Computed values

According to PET-OMat-S (machine-learned potential), a neutral missing N atom (site 1 of 2) in BN (boron nitride) (P-6m2, no. 187) (36-atom simulation cell, N-rich chemical potentials) (remark: doubtful: it includes the strain energy of another functional's geometry) has a formation enthalpy of 7.29 eV.

According to optB88-vdW, the (001) surface of ZrGeO4 (I41/a) (8.0 Å film) has a VBM depth below vacuum of 7.56 eV.

At the SCAN level, a neutral Zr vacancy in HfZrO4 (P-4m2) (24-atom cell) shows a total spin moment per cell of 4 μ_B and a highest spin magnetic moment among all atomic sites of 0.665 μ_B.

At the r2SCAN level, Hf3Ni2Si3 (Cmcm, no. 63) shows a volumetric mass density of 10.16 g/cm³, an avg. NN distance rNN of 2.443 Å, a unit-cell parameter a of 3.823 Å, a b of 9.809 Å, a unit-cell parameter c of 12.85 Å and a mean Ni–neighbor distance (4 nearest neighbors) of 2.316 Å. Measurements on Hf3Ni2Si3 (Cmcm) find a density of 9.97 g/cm³ (orthorhombic, X-ray density, X-ray diffraction) and a = 3.831, b = 9.862, c = 13.003 Å (diffraction, on the paper's own axes).

According to WC, a (001) slab of Na3PS4 (sodium thiophosphate) (~14 Å thick, indexed on the ordered crystal's axes, outermost S replaced by O) has a VBM depth below vacuum of 4.83 eV.

According to HSE06@PBE, ordered GeS0.5Se0.5 (P21/m, no. 11) has a calculated electronic band gap of 1.51 eV. Measurements on GeS0.5Se0.5 (alloy, Pnma) find a band gap of 1.38 eV (polarised absorption and photoreflectance).

At the r2SCAN+rVV10 level, a two-dimensional crystal of HfSSe (P3m1, no. 156) (3 monolayers) shows an electron affinity of 5.13 eV.

According to PBE+D3(BJ), AlMg (R-3m, no. 166) has a density of states N(E) averaged over approximately EF ± 0.2 eV of 0.415 states/eV per atom and an average vF of 11.79 10⁵ m/s.

At the PBEsol level, AlIn5N6(10-10) surface (P31m, no. 157) (10.4 Å thick film) shows a VBM depth below vacuum of 5.41 eV.

According to HSE06, willemite-II silicon nitride has a calculated maximum bandgap in the neighbourhood of the Fermi energy of 5.509 eV and a calculated E_LUMO − E_HOMO of 5.509 eV. When Si3N4 (amorphous) is measured, the band gap is 5.0 eV (stoichiometric).

According to HSE06, a two-dimensional crystal of BAs (boron arsenide) (P63/mmc, no. 194) (4 monolayers) has an electron affinity of 4.94 eV.

At the PW91 level, a neutral missing In atom in ordered In0.4Ga0.6Sb (C2, no. 5) (30-atom supercell, elemental reference states) (remark: doubtful: it includes the strain energy of another functional's geometry) shows a formation enthalpy of 1.95 eV.

At the revPBE level, Ge2NbSi2Ti(100) surface (C2, no. 5) (6.4 Å thick film) shows a vacuum work function of 3.96 eV.

At the r2SCAN level, a neutral Cu self-interstitial in chalcopyrite copper aluminum disulfide (I-42d, no. 122) (32-atom supercell, elemental reference states) (remark: doubtful: it includes the strain energy of another functional's geometry) shows a formation enthalpy of 3.39 eV.

At the PBEsol level, CGeSi2(11-20) surface (R3m, no. 160) (3.4 Å thick film) (remark: doubtful: it includes the strain energy of another functional's geometry) shows a surface energy per unit area of 0.62 J/m².

According to HSE06, a two-dimensional crystal of ordered W0.5Mo0.5Se2 (Pmmn, no. 59) (2 monolayers) has an electron affinity of 3.72 eV.

According to PBE, zincblende BiTl has a calculated electronic band gap of 0.00 eV.

At the PET-OMat-S (machine-learned potential) level, a neutral missing Sb atom in Ag3Sb (Pmmn, no. 59) (32-atom simulation cell, Ag-rich chemical potentials) shows a formation enthalpy of 0.74 eV.

At the rev-vdW-DF2 level, a neutral missing Se atom (next to 3 Sb) in BiGeSbSe4 (R3m, no. 160) (28-atom supercell, elemental reference states) shows a formation enthalpy of 1.65 eV.

At the PBEsol level, a neutral Nb-on-Ta antisite in K3Ta2NbO9 (P4/mmm) (30-atom cell) shows an average outward displacement of the defect's nearest neighbors of -0.002 Å and a largest displacement of a host atom of 0.006 Å.

According to PET-MAD-S 1.6 (machine-learned potential), a (0001)-oriented surface of HfC (hafnium carbide) (P63/mmc, no. 194) (11.6 Å thick film) has a surface energy per unit area of 1.79 J/m². Experiment gives HfC (phase not stated) a mean surface energy of 1.825 J/m² (1773 K, multiphase equilibrium).

According to LDA, the (010) surface of ScGaAlN3 (Imm2) (6.6 Å film) (remark: doubtful: it includes the strain energy of another functional's geometry) has a surface energy per unit area of 1.36 J/m².

According to HSE06@PBE, a two-dimensional crystal of BiSb3Se4Te2 (Pm, no. 6) (1L nanosheet) has a calculated Eg (direct) of 1.584 eV.

At the PBE level, AlCuNi(100) surface (Imm2, no. 44) (6.9 Å thick film) shows an avg. NN distance rNN of 2.472 Å, a slab thickness between the outermost nuclei of 5.530 Å and a separation of the closest pair of atoms of 2.426 Å.